Calculated properties

When ZrSr4O6 (R-3c, no. 167) is calculated with r2SCAN meta-GGA, the heat of formation is -3.2 eV atom⁻¹. We ran r2SCAN meta-GGA on AlB2-type Al2Th and found that its heat of formation is -0.5 eV atom⁻¹. In experiments on Al2Th (P6/mmm), the formation enthalpy is -140 kJ/mol (298 K, direct synthesis calorimetry). When Zr12CdCa7O32 (Cm, no. 8) is calculated with r2SCAN meta-GGA, the heat of formation is -3.5 eV atom⁻¹. When GdO3N (Cmme, no. 67) is calculated with r2SCAN+rVV10, the heat of formation is -1.9 eV atom⁻¹. When TiIn8Si7O28 (Cm, no. 8) (treated as non-magnetic) is calculated with B3LYP, the heat of formation is -2.4 eV atom⁻¹. We ran r2SCAN meta-GGA on Sc5O7 (C2/m, no. 12) and found that its heat of formation is -3.7 eV atom⁻¹. When Hg3SbO4(BO3) (Pna21) is calculated with r2SCAN meta-GGA, the heat of formation is -1.0 eV atom⁻¹. We ran r2SCAN meta-GGA on U2Ir (C2/m) and found that its heat of formation is -0.4 eV atom⁻¹. We ran r2SCAN meta-GGA on Ga3CuNd3 (C2/m, no. 12) and found that its heat of formation is -0.6 eV atom⁻¹. We ran r2SCAN+D4 on h-ditungsten trinitride and found that its heat of formation is -0.2 eV atom⁻¹. We ran r2SCAN+rVV10 on HfMgBr6 (P-31c, no. 163) and found that its heat of formation is -1.6 eV atom⁻¹. When LaRhSn (P-62m) is calculated with r2SCAN meta-GGA, the heat of formation is -0.9 eV atom⁻¹. We ran r2SCAN+U on Cu2Mn3O8 (C2/m) and found that its heat of formation is -1.5 eV atom⁻¹. When InAg3Cl8 (C2/m, no. 12) is calculated with r2SCAN+rVV10, the heat of formation is -0.9 eV atom⁻¹. We ran r2SCAN+rVV10 on Ag3TeS (P-3, no. 147) and found that its heat of formation is -0.1 eV atom⁻¹. We ran HSE06 hybrid DFT on strontium titanate (SrTiO3) (R3m, no. 160) and found that its heat of formation is -3.3 eV atom⁻¹. Experiment gives SrTiO3 (perovskite, Pm-3m) a formation enthalpy of -1653 kJ/mol (galvanic cell measurements). We ran r2SCANh on Hf8GeC3N16 (P-3m1, no. 164) and found that its heat of formation is -1.2 eV atom⁻¹. When NdBiO4 (C2/c) is calculated with r2SCAN meta-GGA, the heat of formation is -2.1 eV atom⁻¹. We ran r2SCAN+rVV10 on VBi6O12 (R-3, no. 148) and found that its heat of formation is -1.5 eV atom⁻¹. We ran r2SCAN meta-GGA on zinc titanium nitride (ZnTiN2) (P63/mmc, no. 194) and found that its heat of formation is -0.8 eV atom⁻¹. We ran r2SCAN meta-GGA on CoScSi (Pnma, no. 62) and found that its heat of formation is -0.8 eV atom⁻¹. We ran r2SCAN meta-GGA on CrSI (Pmmn) and found that its heat of formation is -0.9 eV atom⁻¹. When yttrium disilicate (Y2Si2O7) (P21/m, no. 11) is calculated with HSE06 hybrid DFT, the heat of formation is -3.4 eV atom⁻¹. We ran r2SCAN meta-GGA on Be2PN3 (Cmc21) and found that its heat of formation is -1.2 eV atom⁻¹. When LiNbO3-type magnesium titanate (R3c, no. 161) is calculated with r2SCAN meta-GGA, the heat of formation is -3.2 eV atom⁻¹. Experimentally, MgTiO3 (trigonal, R-3) has a formation enthalpy of -1572.6 kJ/mol (298 K). We ran r2SCAN meta-GGA on Ir2MnTi (Fm-3m, no. 225) and found that its heat of formation is -0.8 eV atom⁻¹. We ran r2SCAN meta-GGA on chalcopyrite lithium aluminum telluride and found that its heat of formation is -0.9 eV atom⁻¹. When ThIrSn (P-62m) is calculated with r2SCAN meta-GGA, the heat of formation is -1.0 eV atom⁻¹. When WYN3 (C2/c, no. 15) is calculated with r2SCAN meta-GGA, the heat of formation is -1.2 eV atom⁻¹. We ran r2SCAN meta-GGA on GaCo9B8 (Cmcm, no. 63) (treated as non-magnetic) and found that its heat of formation is -0.1 eV atom⁻¹. We ran r2SCAN meta-GGA on Ti6Ge5 (Ibam, no. 72) and found that its heat of formation is -0.7 eV atom⁻¹. Measurements on it find a formation enthalpy of -771.1 kJ/mol (powder, 298 K, Knudsen effusion mass spectrometry). We ran HSE06 hybrid DFT on Sr5Ga6O14 (Cmc21) and found that its heat of formation is -2.4 eV atom⁻¹.